Calculated properties

Within RPBE, a 2D sheet of MoSe2 (remark: without LO-TO splitting) is found to have a highest-frequency Γ mode without LO–TO splitting of 328 cm^-1.
Within PET-OMat-S (machine-learned potential), Ca2TiCrO6 (P4/mmm) is found to have a volume per atom of 11.4 Å3/atom.
CsPdNiF5 (Imma, #74) was studied in PBE+U, where its formation energy per atom equals -2.26 eV per atom.
Within rev-vdW-DF2, TaMoS2Se2 (P3m1, #156) is found to have a volume per atom of 19.9 Å3/atom.
CSi3 (P-4m2, #115) was studied in PBE, where its density of states within about 0.2 eV of the Fermi energy equals 0.112 states/eV per atom.
Ba2RuPbO6 (P4/mmm, #123) was studied in vdW-DF-C09, where its formation energy per atom equals -1.99 eV per atom.
Within LDA+U, rutile SnO2 (P4_2/mnm, #136) is found to have a Voigt–Reuss–Hill shear modulus of 74.71 GPa, an aggregate Young's modulus Y (VRH) of 198.0 GPa, a C11 of 209.3 GPa, a C12 of 172.7 GPa and a C13 of 144.8 GPa. Experiment gives it a shear modulus of 101 GPa (single crystal, Voigt-Reuss-Hill average of ultrasonic elastic constants), a Young's modulus of 236 GPa (298 K), a C11 of 261.7 GPa (cassiterite (rutile structure), 298 K), a C12 of 177.2 GPa (cassiterite (rutile structure), 298 K) and a C13 of 155.5 GPa (single crystal).
Within PBE, Ta3W4Ag (Pm, #6) (at 5 GPa) is found to have a calculated E_g of 0.00 eV.